Simulation summary

[PET-OMAD-S (machine-learned potential)] monoclinic AlIrMo4Nb2 in Pm, No. 6: V/N = 16 Å3/atom
[DFT (LDA)] hexagonal SnZnCd in P6_3mc, No. 186: V/N = 22 Å3/atom
[DFT (LDA)] trigonal ordered In0.5Ga0.5S0.5Te0.5 in P-3m1, No. 164: V/N = 27 Å3/atom
[LAK] trigonal Sn2HfSc3C2 in P3m1, No. 156: V/N = 19 Å3/atom
[DFT (r2SCAN)] BaPbZnO2Br2 in Cm: V/N = 23 Å3/atom
[DFT (r2SCAN)] hexagonal CuNi2Ru in P-6m2, No. 187, -0.5% (11-20) biaxial strain: V/N = 12 Å3/atom
[DFT (r2SCAN)] NbPd6Sb in P4/mmm: V/N = 16 Å3/atom
[PET-MAD-S 1.6 (machine-learned potential)] orthorhombic ZrHfCSi in Pmn2_1, No. 31: V/N = 17 Å3/atom
[vdW-DF-cx] CuAl2-type In2Cu in I4/mcm: V/N = 19 Å3/atom
[DFT (PBEsol)] tetragonal VTlCs2Se4 in I-42m, No. 121, at p = 1 GPa: V/N = 32 Å3/atom
[DFT (r2SCAN)] Ta3ZrW2 in P4/mmm: V/N = 18 Å3/atom
[SevenNet-l3i5 (machine-learned potential)] orthorhombic cadmium metaborate in Cccm, No. 66: V/N = 10 Å3/atom
[PET-OMAD-S+D3(BJ) (machine-learned potential)] KNaCu2Se2 in P-3m1: V/N = 20 Å3/atom
[PBEsol+D3(BJ)-ATM] tetragonal strontium orthogermanate in I4/mmm, No. 139: V/N = 13 Å3/atom
[optB88-vdW] ScRhCuMg in F-43m: V/N = 16 Å3/atom
[SCAN+rVV10] orthorhombic ordered Mg0.2Hg0.4Cd0.4S in Imm2, No. 44: V/N = 25 Å3/atom
[DFT (PBEsol)] CsMgAgSe2 in Cmme: V/N = 29 Å3/atom
[SevenNet-0 (machine-learned potential)] orthorhombic Ba2SeH2 in Fmmm, No. 69: V/N = 25 Å3/atom
[DFT (LDA)] rhombohedral ordered Mg0.2Hg0.4Zn0.4Te in R3m, No. 160: V/N = 30 Å3/atom
[HISS+SOC] orthorhombic Hf3CO2 in Immm, No. 71: V/N = 12 Å3/atom
[PET-OMAD-S (machine-learned potential)] rhombohedral La2MgGeO6 in R-3, No. 148, ε_[11-20] = +1%, uniaxial: V/N = 12 Å3/atom
[DFT (r2SCAN)] tetragonal MnLaBaO4 in I4mm, No. 107: V/N = 14 Å3/atom
[BEEF-vdW] Ba3In2O6 in I4/mmm, -2% biaxial strain in the (110) plane: V/N = 18 Å3/atom [lab value: unstrained Ba3In2O6 (I4/mmm): volume 17.29 Å³/atom (diffraction)]
[DFT (r2SCAN)] orthorhombic W2HfN2 in Immm, No. 71: V/N = 12 Å3/atom